First-principles data

HSEsol, Reuss's bound, as under hydrostatic pressure run on FeSiO3 (Pbca) finished: bulk modulus K = 86 GPa; vs experimental value: bulk modulus 101 GPa (ferrosilite (orthopyroxene))
r2SCANh run on Ca₄GdO(BO₃)₃ (Cm, monoclinic) finished: bulk modulus K = 109 GPa
BLYP run on D024 HfPd₃ (P6₃/mmc, hexagonal) finished: mean atomic volume = 17.0 Å³/atom; vs experimental value: volume 15.57 Å³/atom (diffraction)
rev-vdW-DF2 run on ilmenite CoTiO₃ finished: site-resolved spin magnetic moment of Co = 2.41 μ_B; vs experimental value: ordered moment 3.08 μB (for Co, at 1.5 K, by neutron diffraction, on a powder)
revTPSS run on NaGe₃P₃ (Pmc2₁, orthorhombic) finished: mean atomic volume = 22.6 Å³/atom; vs experimental value: volume 22.51 Å³/atom (93 K, diffraction)
r2SCAN run on bcc Fe (Im3̄m, cubic) finished: bulk modulus K = 179 GPa; vs experimental value: bulk modulus 169.8 GPa (293 K, soft)
vdW-DF2 run on half-Heusler LiCdP (F4̄3m, cubic) finished: ΔH_f = -0.50 eV atom⁻¹
revPBE+D3 run on β-Ag2Te (P21/c) finished: ΔH_f = -0.02 eV atom⁻¹; vs experimental value: formation enthalpy -36 kJ/mol, or -0.124 eV/atom (298.15 K)
HSE06+D3 run on Sr₅Nb₄O₁₅ (P3̄c1, trigonal) finished: electronic part of the relative permittivity (ε_el) = 4.25
QSGW with the vertex run on calomel (HgCl), on the r2SCAN+rVV10 structure finished: calculated min. direct gap = 4.47 eV
optB86b-vdW run on monoclinic Fe₄Al₁₃ finished: magnetic moment per atom = 0.00 μB/atom
vdW-DF-cx run on fcc Ca finished: magnetic moment per atom = 0.00 μB/atom
r2SCANh run on rocksalt EuO finished: calculated E_gap = 0.00 eV; vs experimental value: band gap 1.12 eV
HSEsol run on CsHoZnTe₃ (Cmcm, orthorhombic) finished: mean atomic volume = 35.1 Å³/atom; vs experimental value: volume 35.31 Å³/atom (153 K, diffraction)
HSE06 run on Ag₂GeS₃ (Cmc2₁, orthorhombic) finished: calculated min. direct gap = 1.86 eV; vs experimental value: smallest direct gap 2.13 eV (powder, UV-vis diffuse reflectance)
RPBE run on In₄Se₃ (Pnnm, orthorhombic) finished: calculated min. direct gap = 0.44 eV; vs experimental value: band gap 0.65 eV (approximate)
r2SCAN0 run on Na2CdGe2S6 (Cc), on the r2SCAN structure finished: calculated E_gap = 4.39 eV
HSE06 run on Ag₃CuS₂ (I4₁/amd, tetragonal) finished: calculated min. direct gap = 1.06 eV; vs experimental value: optical gap 1.05 eV (at room temperature, by diffuse reflectance, on a powder)
PBEsol, Reuss's bound at 300 K, on the crystal relaxed again in that run on Be3Mn4Si3O12S (P-43n) finished: bulk modulus K = 114 GPa; vs experimental value: bulk modulus 111 GPa (helvite, single crystal, single-crystal compression)
revPBE+D3 run on Pb2(VO)3(SeO3)5 (Pnma) (remark: D3 may have made this false; in its own antiferromagnetic order) finished: magnetic moment per atom = 0.00 μB/atom
B3LYP run on TaMn₂ (P6₃/mmc, hexagonal) finished: ΔH_f = 0.10 eV atom⁻¹; vs experimental value: formation enthalpy -0.1503 eV/atom (C14 Laves, MgZn2-type, high-temperature direct synthesis calorimetry)
G0W0 from r2SCAN run on rocksalt SrS, on the r2SCAN+rVV10 structure finished: calculated min. direct gap = 4.97 eV; vs experimental value: smallest direct gap 4.83 eV (NaCl type, single crystal, 2 K, direct gap at X point)
MS2 run on LuCd₄O(BO₃)₃ (Cm, monoclinic) finished: ΔH_f = -2.04 eV atom⁻¹
MS2 run on delta-CsPbI3 (Pnma) finished: mean atomic volume = 46.1 Å³/atom; vs experimental value: volume 47.46 Å³/atom (295 K, diffraction)
HSE06+D3 run on Ni₂Si (Pnma, orthorhombic) finished: cell parameter a = 4.945 Å, unit-cell parameter b = 3.611 Å, cell parameter along the c axis = 6.866 Å; vs experimental value: a = 4.99, b = 3.72, c = 7.03 Å (diffraction, on the paper's own axes)
revPBE+D3 run on W5B21 (P63/m) finished: mean atomic volume = 8.3 Å³/atom
rev-vdW-DF2 run on Zn₃As₂ (P4₂/nmc, tetragonal) finished: cell parameter a = 8.380 Å, cell parameter along the c axis = 11.796 Å; vs experimental value: a = 8.32, c = 11.76 Å (Zn3P2 type)
r2SCAN run on AlB2-type MnB₂ (P6/mmm, hexagonal) finished: longitudinal sound speed = 8.80 km/s, Debye temp. = 900 K; vs experimental value: Debye temperature 632 K (calorimetric, low-temperature specific heat)
LAK run on KI (Fm-3m) finished: long-wavelength transverse optical (TO) phonon frequency = 109 cm⁻¹; vs experimental value: zone-centre TO phonon 103.5 cm⁻¹ (NaCl structure, 298 K, IR reflectivity analysis)
G0W0 from PBE run on Tl₂Te₃ (Cc, monoclinic), on the r2SCAN+rVV10 structure finished: calculated E_gap = 0.66 eV; vs experimental value: Tl2Te3 (C2/c): band gap 0.7 eV
AM05 run on theta-CuAl₂ (I4/mcm, tetragonal) finished: bulk modulus K = 111 GPa; vs experimental value: bulk modulus 113.4 GPa (4.2 K, ultrasonic pulse-echo)
BEEF-vdW run on Co₂MnGe (Fm3̄m, cubic) finished: mean atomic volume = 11.9 Å³/atom